First-principles data

| compound | symmetry | case | functional | remark | result | observed |
|---|---|---|---|---|---|---|
| GaN (gallium(III) nitride) | - | uniaxial [1-100] strain of +2%, laterally clamped | PBE0@PBE | - | calculated bandgap 3.7 eV | unstrained GaN (2H, P63mc): band gap 3.4 eV |
| HfGeSi₂O₈ | Imm2 | under 20 GPa pressure | PBEsol | - | longest Hf bond length in the first coordination shell 2.016 Å; volumetric change -6.736 % | - |
| ordered Mg₀.₅Zn₀.₅O | R3m | - | PBE | - | εs 8 | - |
| Mn2P2S3Se3 | R3 | +0.5% biaxial strain in the (0001) plane | vdW-DF-cx | - | magnetic moment per atom 0.0 μ_B/atom | - |
| Ta₂Nb₅C₇ | C2/m | ordered, space group C2/m, 33% unlike pairs | PBE | - | mean atomic volume 11 Å^3/atom | - |
| V6CN5 | P2/m | -1% biaxial strain in the (001) plane | r²SCAN | - | unit-cell edge length a 4.986 Å; unit-cell parameter b 2.874 Å; unit-cell parameter c 7.204 Å; ρ_calc 6.237 g/cm³; mean NN distance 2.026 Å; minimum first-shell coordination distance d_min of N 2.039 Å | - |
| Pt (platinum) | - | - | LDA | - | mean atomic volume 15 Å^3/atom | volume 15.08 Å³/atom (diffraction) |
| CdMn3Se4 | P3m1 | +2.4% biaxial strain in the (0001) plane | optB86b-vdW+U | - | magnetic moment per atom 1.9 μ_B/atom | - |
| Ca₃LaTa₃O₁₂ | R3m | - | PBEsol | - | mean atomic volume 13 Å^3/atom | - |
| Ba2AlTaO6 | P4/mmm | -1% biaxial strain in the (001) plane | RPBE | doubtful | direction-averaged hole mass mh (harmonic mean) 1.359 m_e | - |
| V₂RuFe | P4/mmm | biaxial ε∥ = +1.6%, (100) plane | PBE | - | density of states N(E) averaged over approximately EF ± 0.2 eV 1.155 states/eV per atom; spin polarization near the Fermi level 41.44 %; largest single-site spin moment (m_max) 1.440 μ_B | - |
| monoclinic InSe | C2/m | - | PBE+D3(BJ) | - | ρ_calc 6.211 g/cm³; mean NN distance 2.689 Å; unit-cell edge length a 11.89 Å; unit-cell parameter b 4.140 Å; unit-cell parameter c 4.503 Å; conventional unit cell angle β 110.8 degrees | InSe (phase not stated): density 5.55 g/cm³ |
| NbCo₆Ge₆ | P6/mmm | - | LDA | - | density of states N(E) averaged over approximately EF ± 0.4 eV 0.770 states/eV per atom | - |
| hexagonal diamond silicon | P6₃/mmc | biaxial ε∥ = +4.5%, (0001) plane | EDIP (force field) | - | mean atomic volume 21 Å^3/atom | unstrained Si (Fd-3m): volume 20.02 Å³/atom (298 K, diffraction) |
| Ti₂Sn₃O₁₀ | Cmmm | +3% [001]/[010] shear strain | HSE06+D3(BJ) | - | calculated bandgap 3.3 eV | - |
| Cs₄Au₆S₅ | P31m | uniaxial strain ε = +0.5% along [0001] | HSE06@PBE | - | calculated bandgap 3.1 eV | - |